compound & symmetry & system & measured & method & remark & result \\
\hline
SSe$_2$Zn$_3$ & Cc & - & - & strained cells' levels (r²SCAN, without spin-orbit coupling) & - & deformation potential E$_{def}$ of the valence band 2.1 eV \\
KSc$_3$Se$_4$ & R$\bar{3}$m & - & - & r²SCAN & - & theoretical band gap 0.00 eV \\
scheelite-type scandium vanadate & I4$_1$/a & - & ScVO4 (I41/amd): density 3600 kg/m³ & r²SCAN & - & crystal density 4.25 g/cc; E$_{compound}$ − E$_{competing}$ phases 24 meV/atom; cohesive energy 6.46 eV per atom \\
BiO$_4$Y & P2/c & - & - & G0W0 with spin-orbit coupling & - & theoretical band gap 2.29 eV \\
KVO3 & Pbcm & - & band gap 3.1 eV (powder, 295 K, diffuse reflectance) & HSE06 & - & theoretical band gap 4.79 eV \\
RbSr2BiO5 & Immm & (011) surface & - & r²SCAN & - & E$_{vac}$ − E$_{VBM}$ 3.91 eV \\
C$_8$TaTi$_7$ & Fm$\bar{3}$m & - & - & Eliashberg theory (on r²SCAN's linear response, with PBEsol's spin-orbit correction) & - & electronic heat capacity coefficient calculated with r2SCAN, after any correction for spin-orbit interaction 8.15 mJ/(mol K²); superconducting transition temperature from anisotropic Eliashberg theory in r2SCAN, including any correction for spin-orbit coupling 0.0 K; λ 0.30; isotropic Migdal–Eliashberg critical temperature 0.0 K; λ × mean-squared phonon energy from r2SCAN (SOC correction included, if any) 972 meV²; logarithmic average phonon frequency ω$_{log}$ in r2SCAN, including any spin-orbit correction 46.5 meV \\
BaIn$_2$Pd$_2$ & P4/nmm & - & - & r²SCAN & - & atomic volume 24.8 Å3/atom \\
YAP (yttrium orthoaluminate) & - & - & - & an optimally tuned hybrid (PBE-based) & - & tuned short-range Fock exchange fraction α 30.5 %; Wannier spread Ω of the orbital used for tuning 1.11 Å² \\
Pt$_3$Y$_7$ & P6$_3$mc & - & - & r²SCAN & - & crystal density 7.44 g/cc; E$_{compound}$ − E$_{competing}$ phases 15 meV/atom; cohesive energy 5.47 eV per atom; total density of states (TDOS) at E$_F$ 1.13 per eV per atom \\
MgSc2S4 & Fd-3m & - & - & r²SCAN & - & magnetization M 0.00 μ_B/atom \\
Ca$_5$Sn$_2$ & Cccm & - & - & r²SCAN & - & magnetization M 0.00 μ_B/atom \\
Te2BrCl & C2/m & (20-3) surface & - & r²SCAN+rVV10 & - & surface energy per unit area 0.16 J/m² \\
bunsenite (nickel monoxide) & - & - & thermal conductivity 20 W/(m K) (ceramic, 300 K, 11.5% porosity), thermal conductivity 30 W/(m K) (300 K) & HSE06 & without scattering by spins & lattice thermal conductivity along the a axis at 300 K from the Boltzmann transport equation with HSE06 39.92 W m-1 K-1; lattice thermal conductivity along the b axis at 300 K from the Boltzmann transport equation with HSE06 39.92 W m-1 K-1; lattice thermal cond. κ$_{latt}$ ∥ c (T = 300 K, HSE06, Boltzmann eq.) 39.92 W m-1 K-1; average isotopically pure lattice thermal conductivity at 300 K (BTE, HSE06) 41.33 W m-1 K-1; lattice thermal conductivity along the most conductive direction at 300 K from the Boltzmann transport equation with HSE06 39.92 W m-1 K-1 \\
Hf$_3$Te$_2$ & I4/mmm & - & - & r²SCAN+rVV10, quasi-harmonic to first order & - & average Grüneisen parameter at 300 K (r2SCAN) 0.78 \\
Ca4Bi2O & I4/mmm & - & - & r²SCAN+rVV10 & - & K$_0$ 51 GPa \\
Fe$_2$Ge$_2$Sm & I4/mmm & (103) slab & - & r²SCAN & - & work function φ 3.95 eV \\
potassium fluorohafnate (K$_2$HfF$_6$) & C2/c & - & - & r²SCAN0 & - & formation energy -3.80 eV per atom \\
GePSe & Pnna & - & - & HSE06+D3 & - & theoretical minimum vertical gap between the valence and conduction bands 2.15 eV; crystal density 4.46 g/cc; E$_{compound}$ − E$_{competing}$ phases 19 meV/atom \\
barium dititanate (BaTi$_2$O$_5$) & C2 & - & thermal conductivity 0.0302 W/(cm K) (328.3 K) & Boltzmann equation in r²SCAN & - & coherence fraction κ$_C$/(κ$_P$ + κ$_C$) at 300 K from r2SCAN BTE calculations 26.49 %; lattice thermal conductivity anisotropy κ$_{max}$/κ$_{min}$ at 300 K (r2SCAN) 1.26; lowest directional κ$_L$ at 300 K (r2SCAN) 2.32 W m-1 K-1; mean relative phonon linewidth at 300 K (r2SCAN) 3.6 %; average lattice thermal conductivity at 300 K from the Boltzmann transport equation with r2SCAN 2.66 W m-1 K-1 \\
BeSnAsP & Cc & - & - & HSE06 & - & theoretical minimum vertical gap between the valence and conduction bands 1.52 eV \\
BeTe & F-43m & - & - & DD-RSH-CAM with spin-orbit coupling & - & theoretical smallest vertical gap relative to the band gap E$_g$, both from DD-RSH-CAM 1.76 eV \\
C$_3$Nb$_2$Zr$_2$ & R$\bar{3}$m & - & - & r²SCAN & - & atomic volume 13.5 Å3/atom \\
α-strontium metasilicate & C2/c & gap: HSE06, wavelength: 589, thickness: 500 & - & r²SCAN with independent particles and HSE06's gap & - & polarization anisotropy of the absorption onset 0.25 eV; optical absorption coefficient α at 589 nm 0.00 per μm; theoretical maximum solar cell efficiency for a film 500 nm thick 0.0 %; electronic contribution to the relative permittivity at the independent-particle level 2.58; Abbe coefficient 69.4 \\
Tb3Ag3Ga8 & Immm & (001) surface & - & r²SCAN & - & surface energy per unit area 1.14 J/m² \\
Br$_9$K$_3$Mo$_2$ & P6$_3$/m & - & - & r²SCAN+U+rVV10 with independent particles and r²SCAN+U+rVV10's gap, where absorption reaches 1 per μm & - & threshold energy hν for an absorption coefficient of 1 per micron 3.34 eV \\
Ge$_4$Ho$_3$Pt$_7$ & C2/m & - & - & isotropic Eliashberg theory in r²SCAN & - & isotropic Migdal–Eliashberg critical temperature 1.1 K \\
scandium(III) sulfate (Sc$_2$(SO$_4$)$_3$) & R$\bar{3}$c & - & volume 14.46 Å³/atom (diffraction) & HSE06 & - & atomic volume 14.9 Å3/atom \\
ordered Mg$_{0.25}$Cd$_{0.75}$S & P$\bar{4}$3m & temperature: 300 & - & r²SCAN & - & lattice thermal conductivity along the most conductive direction at 300 K (BTE, r2SCAN) 8.94 W m-1 K-1; lattice contribution to the thermal conductivity at 300 K (directional average, single isotope per element, r2SCAN + BTE) 9.26 W m-1 K-1; 4-phonon to total scattering rate ratio for heat-carrying modes (phonon BTE, r2SCAN, 300 K) 23.7 %; mean free path above which phonons carry half of the heat at 300 K (Boltzmann transport, r²SCAN) 170.0 nm; r2SCAN phonon thermal conductivity in the a direction at 300 K from Boltzmann transport theory 8.94 W m-1 K-1; lattice thermal cond. κ$_{latt}$ ∥ b (T = 300 K, r2SCAN, Boltzmann eq.) 8.94 W m-1 K-1 \\
lime (calcia) & - & - & highest zone-centre phonon 311 cm⁻¹ & r²SCAN & without LO-TO splitting & highest optical phonon frequency at Γ 284 1/cm \\
Fe$_4$Ni$_5$ & I4/mmm & - & - & phonons alone in PBEsol, with the spins held in order, at 300 K & - & electron mean free path due to electron-phonon scattering at 300 K 56.4 nm; intrinsic (phonon-limited) resistivity ρ at 300 K 2.67 micro-ohm cm \\
GePdZr & Pnma & (001) slab & - & r²SCAN & - & surface energy per unit area 1.91 J/m² \\